Simulation summary

Al2PZr6 (P31m, no. 157), point defect Zr_Al^{0}, 54-atom host supercell by r2SCAN -> mean density of states in a window of roughly ±0.4 eV centred on EF 0.823 states/eV per atom
Sr2OsO6 (P-3), neutral O vacancy, 27-atom cell, from the pure elements by MACE-MPA-0 (machine-learned potential) -> formation enthalpy 1.10 eV
Co2MnTi (P4/mmm, no. 123) by LDA (VWN) -> total magnetic moment per atom 1.21 μB per atom
AgAl2Cu4, slab model of the (100) surface, approximately 8 Å thick, indexed in the ordered unit cell, with Rh on the outermost Ag sites by r2SCAN -> mean density of states in a window of roughly ±0.2 eV centred on EF 0.330 states/eV per atom
C3NbTi5 (C2/m, no. 12), point defect Ag_Ti (site 2 of 4), 1 of 20 replaced by PBEsol -> mean density of states in a window of roughly ±0.4 eV centred on EF 0.642 states/eV per atom
YNiO3 (Pnma), (001) surface, 10.3 Å film by HSE06 -> ionization energy 6.39 eV
orthorhombic Cu2GeSe3 (Imm2), Te substituting for Se (next to 2 Cu and 2 Ge), 1 in 15 by r2SCAN+SOC -> mean density of states in a window of roughly ±0.4 eV centred on EF 0.159 states/eV per atom
CrW, slab model of the (001) surface, ~12 Å thick, outermost W replaced by Mo by HSE06 -> electron work function 3.86 eV
Sc2ZnVO6 (P1), F substituting for O (site 3 of 6), 1 in 18 by r2SCAN-L -> total spin moment per cell 4 μ_B, largest single-site spin moment (m_max) 1.716 μ_B
Sc2O (I41/amd), (110) surface, 10.8 Å film by r2SCAN+D3(BJ)-ATM -> mean density of states in a window of roughly ±0.2 eV centred on EF 0.767 states/eV per atom
Cr3Fe2Mo (Amm2, no. 38) by r2SCAN (remark: doubtful) -> ΔEf 0.21 eV per atom
spinel O4Sc2Zn by r2SCAN -> ΔEf -3.19 eV per atom
Ti2TlC (P63/mmc) by r2SCAN -> mean density of states in a window of roughly ±0.4 eV centred on EF 0.349 states/eV per atom
La8NP3Te4 (R-3m, no. 166), point defect La_i^{0}, supercell size: 32 atoms, reference: pure elements by PET-OMAD-S (machine-learned potential) -> formation enthalpy 1.72 eV
V3Rh2Pt (P4/mmm), (110) surface, 3.8 Å film by r2SCAN+rVV10+SOC -> γ_surf 3.01 J m⁻²
Au2SnBi, (001) film, about 8 Å thick ({10-10} on the underlying hexagonal axes), with In for the outermost Bi by LDA -> electron work function 4.30 eV
Mg2S4SeZn3 (Cm, no. 8), point defect V_S^{0} (site 4 of 4), supercell size: 30 atoms, reference: pure elements by SevenNet-0 (machine-learned potential) -> formation enthalpy 4.25 eV
HfO8Ti2W (C2, no. 5) by PBEsol -> mean density of states in a window of roughly ±0.4 eV centred on EF 0.571 states/eV per atom, spin polarization near EF 41.78 %, largest single-site spin moment (m_max) 0.355 μ_B
Bi2Ge3S6 (R3m, no. 160), point defect Bi_i^{0}, 33-atom host supercell by r2SCAN+rVV10 -> mean density of states in a window of roughly ±0.4 eV centred on EF 0.152 states/eV per atom
Al2In (P-3m1, no. 164) by PBEsol -> ΔEf 0.13 eV per atom
LaY5Al4 (P4/mmm), (101) surface, 10.5 Å film by r2SCAN+rVV10 -> electron work function 3.60 eV
Bi5S7 (C2/m, no. 12), point defect V_S^{0} (site 2 of 4), supercell of 36 atoms, under sulfur-rich conditions by PET-OMAD-S (machine-learned potential) -> formation enthalpy 1.25 eV
FeNi12Pt3 (I4/mmm, no. 139) by PBEsol -> mean density of states in a window of roughly ±0.4 eV centred on EF 1.340 states/eV per atom, spin polarization near EF -49.83 %, largest single-site spin moment (m_max) 2.944 μ_B
Al3GaMn4 (Pmmm, no. 47), point defect Al_Mn^{0} (next to 6 Al, 2 Ga and 4 Mn), supercell size: 32 atoms, reference: pure elements by PBEsol -> formation enthalpy 0.52 eV
Ba2HN (R3m, no. 160) by r2SCAN -> unit-cell parameter a 3.939 Å, c-axis lattice parameter 21.04 Å
FeNi4Pd(100) slab (C2/m, no. 12), 3.8 Å thin film by PBEsol+DMFT -> long-time d-shell moment in the paramagnet (maximum over sites) 2.646 μ_B, largest equal-time local magnetic moment of any d shell 2.816 μ_B
MgO4S (I41/amd, no. 141) by LDA (remark: doubtful: it includes the strain energy of another functional's geometry) -> ΔEf -2.28 eV per atom; vs experiment: MgO4S (Cmcm): formation enthalpy = -1284.9 kJ/mol (298 K)
Mo2Se8VW (P3m1, no. 156), point defect Se_i^{0}, 36-atom host supercell by r2SCAN+rVV10 (remark: doubtful: the cell, or its vacuum, may be too small for this result) -> displacement d_max of the most displaced host atom 1.704 Å
CsCl-type RuV, point defect Mn_V, 1 of 16 replaced by PBEsol -> mean density of states in a window of roughly ±0.4 eV centred on EF 1.362 states/eV per atom, spin polarization near EF -1.35 %, total spin moment per cell 4.186 μ_B, largest single-site spin moment (m_max) 3.327 μ_B
α-Ga2O3 (R-3c, no. 167), point defect Au_Ga, 1 of 16 replaced by PBEsol -> total spin moment per cell 2 μ_B, largest single-site spin moment (m_max) 0.850 μ_B
Cu3Mg2Pd3 (Pmmm, no. 47), point defect Zn_Cu (next to 4 Cu, 4 Mg and 4 Pd), 1 of 12 replaced by r2SCAN -> unit-cell parameter a 3.896 Å, lattice parameter b 4.018 Å, c-axis lattice parameter 7.156 Å, average distance from the dopant site to its 12 nearest neighbors 2.726 Å, change in cell volume per atom 0.484 %
MnRu2Sb (Fm-3m) by HSE06 -> mean density of states in a window of roughly ±0.4 eV centred on EF 0.372 states/eV per atom, spin polarization near EF 64.91 %, largest single-site spin moment (m_max) 4.128 μ_B; vs experiment: ordered moment = 4.4 μB (for Mn, neutron diffraction)